First-principles data

PbGeSTe [Pmmn], on the lattice of PbSnSTe; GGA-PBE; m_e* 0.29 m_0
PbZrN2 [P3m1], at 4.5 GPa; LDA; V/N 18 Å³ per atom
In2Ga3AlP6 [P3m1], on the lattice of In2Ga3AlAs6; SevenNet-l3i5 (machine-learned potential); stiffness matrix element C44 35.79 GPa; VRH Poisson's ratio 0.132; longitudinal wave velocity of the polycrystalline aggregate 5.110 km/s; shear sound speed (polycrystalline) 3.327 km/s; θ_D from elastic constants 367.9 K
N1 Zr1 [P6_3/mmc, no. 194]; GGA-PBEsol; lowest zone-center optical phonon frequency (negative if imaginary) 182.3 cm⁻¹
Li2TaNbO6 [P4/m]; GGA-PBE (remark: without LO-TO splitting); highest optical phonon frequency at Γ 857 cm⁻¹
C1 N1 Nb1 Ta1 [Pmm2, no. 25], -1.2% biaxial strain in the (010) plane; GGA-PBEsol; DOS near E_F (about ±0.2 eV) 0.506 states/eV per atom; average electron speed at the Fermi level 3.910 10⁵ m/s; strain energy 7.530 meV atom⁻¹; mean in-plane stress σ_∥ (positive = tensile) -9.244 GPa
ZrVN2 [R-3m], at 8 GPa; r²SCAN; lattice parameter a 3.091 Å; lattice parameter c 14.64 Å; density 6.999 g/cm³; mean nearest-neighbor separation 2.138 Å; smallest first-neighbour distance of vanadium 2.112 Å; maximum first-shell V–neighbour separation r_max 2.112 Å
Hf1 O6 Pb2 Ti1 [Fm-3m, no. 225], +1% biaxial strain in the (001) plane; LDA; hole eff. mass (directional harmonic avg.) 0.415 m_0; strain energy 2.798 meV atom⁻¹; mean in-plane stress σ_∥ (positive = tensile) 3.802 GPa
Ag1 Li1 S6 Ta2 [Cmmm, no. 65], at 4.5 GPa; r²SCAN; calculated energy band gap 0.0 eV
Ni [Im-3m]; r²SCAN; net spin moment 0.6 μB per atom [experimental value: Ni (bcc, Im-3m): saturation moment per atom = 0.52 μB (film, grown on GaAs(100), thickness up to 3.5 nm)]
Br5 Co1 Cs3 [I4/mcm, no. 140], +2% biaxial strain in the (001) plane; LDA; V/N 36 Å³ per atom [experimental value: unstrained Br5 Co1 Cs3 (I4/mcm): volume = 37.39 Å³/atom (diffraction)]
Al1 Ga1 P1 Sb1 [Pmm2, no. 25], +1% biaxial strain in the (010) plane; GGA-PBEsol; maximum first-shell Sb–neighbour separation r_max 2.628 Å; strain component in the direction normal to (010) -0.561 %
Al1 O3 Ti1 [R3c, no. 161]; r²SCAN; DOS near E_F (about ±0.2 eV) 0.508 states/eV per atom; DOS spin polarization near E_F 100 %; largest atomic spin magnetic moment 0.928 μ_B
Mn2SbCl [P4mm]; vdW-DF-cx (remark: doubtful); DOS near E_F (about ±0.4 eV) 0.433 states/eV per atom
Pb2ZrTiO6 [Pmm2], started as Pm; r²SCAN (remark: doubtful: it includes the strain energy of another functional's geometry); E_f -2.7 eV per atom
GeSiN2O [Cm], +1% biaxial strain in the (001) plane; GGA-PBEsol; V/N 13 Å³ per atom
NbBSn2 [R3m]; PET-OMat-S (machine-learned potential); V/N 19 Å³ per atom
Mo1 O1 S1 [P4/nmm, no. 129]; PBE+D3(BJ); V/N 13 Å³ per atom
Ge1 Si1 [P6_3/mmc, no. 194]; PET-OMat-S (machine-learned potential); V/N 18 Å³ per atom
B2 N1 P1 [R3m, no. 160]; LDA; bulk modulus B_0 227 GPa
Pt1 Si1 [P6_3/mmc, no. 194]; SCAN (remark: doubtful: it includes the strain energy of another functional's geometry); E_f -0.7 eV per atom [experimental value: Pt1 Si1 (Pnma): formation enthalpy = -120 kJ/mol (298.15 K)]
Co1 Fe6 Ni1 [P4/mmm, no. 123], on the lattice of Fe6PtNi; WC; net spin moment 2.2 μB per atom
Li2PbGeS4 [I-4]; GGA-PBEsol; calculated energy band gap 1.2 eV [experimental value: Li2PbGeS4 (tetragonal, I-42m): band gap = 2.41 eV]
Mo1 O8 Pb2 W1 [I-4, no. 82], -1% uniaxial strain along [110]; GGA-PBE; strain energy 0.389 meV atom⁻¹; uniaxial stress (+ tensile, − compressive) -0.798 GPa
TaTi3Si2Ge2 [Pmmm], -4.5% biaxial strain in the (100) plane; GGA-PBE; maximum first-shell Ta–neighbour separation r_max 2.906 Å; strain component in the direction normal to (100) 4.819 %
Ba1 S3 Sn1 [P6_3/mmc, no. 194]; revPBE; calculated energy band gap 0.4 eV
SnGe4Se5 [I4/mmm]; r²SCAN (remark: doubtful: it includes the strain energy of another functional's geometry); E_f -0.2 eV per atom
Au2Sb [Fd-3m]; HSE06+D3(BJ); calculated energy band gap 0.0 eV
K2TiCl6 [Fm-3m], on the lattice of Rb2TiCl6; HSE; calculated energy band gap 3.5 eV
wurtzite GaAs [P6_3mc, no. 186]; r²SCAN; longitudinal wave velocity of the polycrystalline aggregate 5.039 km/s; shear sound speed (polycrystalline) 2.972 km/s; θ_D from elastic constants 346.0 K [experimental value: GaAs (F-43m): longitudinal speed of sound = 5.09 km/s (298 K), transverse speed of sound = 3.35 km/s (300 K); GaAs (zincblende, F-43m): Debye temperature = 340 K]
Cd1 Mg2 Se4 Zn1 [Pm, no. 6], +2% uniaxial strain along [100]; GGA-PBE; maximum first-shell Se–neighbour separation r_max 2.702 Å; average Poisson strain -0.566 %
Na2 O11 Sb4 [R-3c, no. 167], -1% biaxial strain in the (10-10) plane; r²SCAN; lattice parameter a 6.265 Å; lattice parameter c 35.30 Å; density 5.946 g/cm³; mean nearest-neighbor separation 2.022 Å; smallest first-neighbour distance of antimony 1.948 Å; maximum first-shell Sb–neighbour separation r_max 2.050 Å